Calculated properties

- orthorhombic UPd2Si2 [#69]: LDA density of states within about 0.4 eV of the Fermi level 1.561 states/eV per atom, largest spin moment on one atom 1.796 μB [experiment: UPd2Si2 (I4/mmm): ordered moment = 2.3 μB (for U)]
- cubic Ti3Ga2O [#213], Pb on the Ga site (PbGa), 1 in 8: vdW-DF2 (remark: doubtful: it includes the strain energy of another functional's geometry) substitution energy 2.26 eV
- tetragonal V3Fe2 [#123]: r²SCAN+rVV10 (remark: doubtful) computed band gap 0.00 eV
- Pt2Te [P63/mmc], P substituting for Te, 1 in 8: GGA-PBEsol density of states within about 0.4 eV of the Fermi level 0.434 states/eV per atom
- tetragonal CaRuNiGa2 [#119]: vdW-DF2 density of states within about 0.2 eV of the Fermi level 0.348 states/eV per atom
- monoclinic Au2Ag7PdSn2 [#8]: MACE-MPA-0 (machine-learned potential) energy of formation -0.06 eV per atom
- trigonal AlSeCl [#156]: PET-MAD-S 1.6+D3(BJ) (machine-learned potential) bulk modulus 27 GPa
- tetragonal Na2PdH4 [#139], (100) surface plane, 13.1 Å film: HISS (remark: doubtful: it includes the strain energy of another functional's geometry) surface energy 0.35 J/m²
- orthorhombic Ca3SiO [#74], Na on the Ca site (NaCa) (11-fold site), 1 in 18: PBEsol+D3(BJ) (remark: doubtful: it includes the strain energy of another functional's geometry) substitution energy 1.31 eV
- L12 Ni3Ge [#221], (111) surface plane, 8.1 Å film: GGA-PBEsol surface energy 1.94 J/m²
- SrHgO2, thin film exposing the (11-20) face, about 12 Å thick, with Cd for the outermost Hg: optB88-vdW ionization potential 4.31 eV
- triclinic Sc5Cu5O13 [#1]: r²SCAN+D3(BJ)-ATM largest spin moment on one atom 0.595 μB
- KClF2 [R-3m], Br substituting for Cl, 1 in 8: vdW-DF3-opt1 (remark: doubtful: it includes the strain energy of another functional's geometry) substitution energy -0.46 eV
- orthorhombic CaPd3Bi [#74]: r²SCAN+SOC density of states within about 0.4 eV of the Fermi level 0.441 states/eV per atom
- CaPdSeO6 [P312], neutral H interstitial, 27-atom cell: r²SCAN (remark: doubtful) computed widest gap near the Fermi level 0.896 eV
- ThCr2Si2-type LaCo2Si2 [#139], neutral antisite Si on the Co sublattice (SiCo), 25-atom cell, from the pure elements: rMS-RPBEl (remark: doubtful: it includes the strain energy of another functional's geometry) defect formation energy 0.97 eV